Computed values

r2SCAN meta-GGA run on tetragonal Cs₂V₅O₁₃ (I4mm, tetragonal) finished: bulk elastic modulus = 19 GPa
HSE06, on the structure from r2SCAN+U, of the electrons alone, at long wavelengths run on Gd3CuO6 (Cmmm) finished: birefringence = 0.293, refraction index = 2.149
r2SCAN+rVV10 run on Ba3ThSe7 (Imm2) finished: shear modulus = 21 GPa, Young's modulus (Y) = 55 GPa
PBEsol+DMFT at 600 K with J = 0.6 eV and no U on the anions run on rhombohedral CoAl₃O₆ (R3, rhombohedral), j: 0.6, double counting: following, bands: pbesol, kelvin: 600, wavelength: 633 finished: paramagnetic gap from the DMFT optics calculation = 2.0 eV, reflectivity at 633 nm (DMFT) = 17 %, DMFT-calculated linear absorption coefficient for 633 nm light = 0.0 per μm, E(α = 5 μm⁻¹) in DMFT (insulator) = 2.2 eV, fraction of incident solar energy absorbed by the 200 nm insulating layer in DMFT = 22.2 %
the bands' velocities (r2SCAN, with PBEsol's spin-orbit correction) run on cubic ordered Hf₀.₂₅Zr₀.₇₅N (Pm-3m, cubic), spin-orbit: if heavy finished: plasma frequency ωp (r²SCAN, with any spin-orbit correction) = 8.84 eV
r2SCAN+DMFT at 600 K with a fixed double counting, paramagnetic, with an assumed rate for phonons run on Zr3Ti2Ga3 (P63/mcm) (remark: with mostly assumed scattering) finished: DMFT resistivity at 600 K = 113 μΩ cm, Seebeck coefficient S at T = 600 K from dynamical mean-field theory = 7.2 μV K⁻¹
r2SCAN meta-GGA run on monoclinic Zr₂PtSi₂ (C2/m, monoclinic) finished: shear modulus = 77 GPa, Young's modulus (Y) = 201 GPa
spin-polarised G0W0 from r2SCAN (with r2SCAN+U's spin-orbit coupling added) run on monoclinic BaCrTeO₆ (C2, monoclinic), start: r²SCAN finished: spin–orbit-corrected G₀W₀(r²SCAN) bandgap = 2.42 eV, CBM exchange splitting Δex (G₀W₀/r²SCAN + SOC) = 0.00 eV, energy of the lowest unoccupied d level above the conduction band minimum (G0W0 on r2SCAN, with SOC) = 0.00 eV
AMSET without the carriers' screening of phonons (r2SCAN's bands fitted to HSE06's, with spin-orbit coupling) run on CuZn2AlTe4 (I-42m) finished: μh (AMSET, 900 K) = 26 cm²/(V s), peak thermoelectric power factor (PF) for holes calculated with AMSET at 900 K = 21.5 μW/(cm K²), thermoelectric power from AMSET for 10¹⁹ holes/cm³ at 900 K = 432 μV K⁻¹, ZT_max (p-type, T = 900 K, κph assumed) = 1.07, AMSET hole mobility along the second-best axis at 900 K = 25 cm²/(V s), Fröhlich scattering rate for holes in the pristine material at 900 K = 106.5 per ps
HSEsol run on orthorhombic Hf(CN₂)₂ (Pbcn, orthorhombic) finished: volume = 16 Å^3/atom
r2SCAN+rVV10 run on (101)-oriented tetragonal KSrCu₂Te₄ surface (I4mm, tetragonal) finished: surface formation energy = 0.4 J/m²
HSE06 hybrid DFT run on trigonal In₄Sb₂S₉ (P-3c1, trigonal) finished: formation energy from the elements = -0.4 eV/atom
r2SCAN meta-GGA run on monoclinic Ca₃La₂Sb₃O₁₄ (C2/m, monoclinic) finished: mass density = 5.44 g/cc, formation energy ΔEcp relative to the most competing phases = 47 meV atom⁻¹, cohesive energy (E_coh) = 5.39 eV/atom, electronic density of states at the Fermi level N(EF) = 0.29 per eV per atom
HSE06 hybrid DFT run on tetragonal PdS finished: volume = 17 Å^3/atom; vs experimental value: volume 17.07 Å³/atom (diffraction)
HSE06 hybrid DFT run on cubic CsGaO₂ (Fd-3m, cubic) finished: formation energy from the elements = -1.8 eV/atom
r2SCAN meta-GGA run on α-Si₃N₄ finished: bulk elastic modulus = 240 GPa; vs experimental value: bulk modulus 248 GPa (α, polycrystal)
Boltzmann equation in PET-OMat, on a structure that the potential relaxed and DFT didn't run on trigonal BaMnTeO₆ (P312, trigonal), temperature: 300 (remark: without scattering by spins) finished: κL along b at 300 K (BTE, MLIP) = 6.27 W/m·K, c-axis κ_lat at 300 K from Boltzmann transport with a machine-learned force field = 3.64 W/m·K
HSE06 hybrid DFT run on TiV2O7 (Pa-3) finished: calculated smallest direct gap = 3.45 eV
HSE06 hybrid DFT run on triclinic La₉ErO₁₅ (P1, triclinic) finished: formation energy from the elements = -3.5 eV/atom
HSE06 hybrid DFT run on monoclinic Pb₃TiO₅ (P2₁, monoclinic) finished: calculated bandgap = 3.6 eV
r2SCAN meta-GGA run on tetragonal CaSe₂ (I4/mcm, tetragonal) finished: formation energy from the elements = -1.5 eV/atom
r2SCAN meta-GGA run on (111)-oriented tetragonal Hf₄GaSi surface (P4/mcc, tetragonal) finished: E_vac − EF = 3.9 eV
r2SCAN meta-GGA run on rhombohedral MgIn₁₀O₁₆ (R3m, rhombohedral) finished: r2SCAN electronic dielectric constant = 4.19
ensemble Monte Carlo (on r2SCAN's valleys corrected by HSE06) run on monoclinic In₂Te₂Se (Cc, monoclinic) finished: electron drift velocity reduction from E_peak to 2E_peak = 21 %, electron peak velocity v_peak = 0.93 10⁷ cm/s, E-field to attain 90% of max. electron velocity = 15 kV/cm, μe along the field (Monte Carlo) = 610 cm²/(V s), electron peak-velocity field = 21 kV/cm, average electron energy at 100 kV/cm = 0.442 eV